M06-SX predicts that hexagonal cesium vanadium trichloride (space group P6₃/mmc) ((0001) biaxial strain, ε∥ = +1.5%, ε⊥ = 0) (remark: doubtful: the run may have ended in a false, metastable or unconverged electronic or spin state) has a calculated band gap of 0.00 eV.
GGA-PBEsol gives tetragonal Mn₄Ni₅ (space group I4/mmm) (biaxial ε∥ = +3%, (001) plane) (remark: not the ground state) a density of states within about 0.2 eV of the Fermi level of 0.945 states/eV per atom, a spin polarisation near the Fermi level of 58.41 %, a largest spin moment on one atom of 2.898 μB, an energy relative to the unstrained cell of 13.55 meV/atom and a mean in-plane stress, positive in tension of 6.030 GPa.
HSE predicts that tetragonal Ta₃PdNi₂ (space group P4/mmm) has a calculated band gap of 0.00 eV.
GGA-PBEsol gives tetragonal Fe₅Tl (space group P4/mmm) a density of 10.44 g/cm³, a lattice constant c of 8.941 Å and a mean distance from the Tl site to its 14 nearest neighbours of 2.877 Å.
PET-OMat-S (machine-learned potential) predicts that DyRu2Si2 (space group I4/mmm) has an energy of formation of -0.89 eV/atom.
r²SCAN gives YInTi2O7 (space group Imma) an energy of formation of -3.10 eV/atom.
r²SCAN gives tetragonal Mn₃CoPtNi (space group P4mm) a density of states within about 0.2 eV of the Fermi level of 0.236 states/eV per atom, a spin polarisation near the Fermi level of 39.65 % and a largest spin moment on one atom of 3.863 μB.
GGA-PBEsol predicts that Sr2RuMnO6 (space group P4/mbm) (remark: doubtful) has a volume of 11.4 Å³/atom.
mBEEF predicts that Pd4Mg3Al (space group Im-3m) has a density of states within about 0.4 eV of the Fermi level of 0.348 states/eV per atom.
When InAs (F-43m) is measured, the volume is 27.79 Å³/atom (diffraction). HSE predicts that rocksalt indium arsenide has a volume of 22.7 Å³/atom.
GGA-PBEsol predicts that monoclinic tungsten trioxide (space group P2₁/c) ((010) biaxial strain, ε∥ = +1.5%, ε⊥ = 0) (remark: doubtful) has a hole mass (harmonic mean over directions) of 1.637 m_e.
SevenNet-0 (machine-learned potential) predicts that tetragonal K₅CuO₂Te (space group P4/mmm) has a lowest optical phonon at the zone centre (negative if imaginary) of 57.48 cm⁻¹.
HSE gives hexagonal LaPd₄Zn (space group P6̄m2) (remark: doubtful: it includes the strain energy of another functional's geometry) an energy of formation of -0.79 eV/atom.
GGA-PBEsol gives hexagonal Na₃Sr₃Sb₂Bi (space group P6̄2m) a mean electron mass of 0.09 m_e.
Experiment gives unstrained BaCu3O4 (Cmmm) a volume of 14.97 Å³/atom (diffraction). MACE-MPA-0 (machine-learned potential) predicts that orthorhombic BaCu₃O₄ (space group Cmmm) (uniaxial strain ∥ [001]: +1.5%) has a volume of 15.8 Å³/atom.
r²SCAN gives orthorhombic SrCaF₄ (space group Cmcm) a lattice constant a of 4.209 Å, a lattice constant b of 17.28 Å, a lattice constant c of 5.863 Å, a density of 3.173 g/cm³ and a mean distance to the nearest neighbour of 2.281 Å.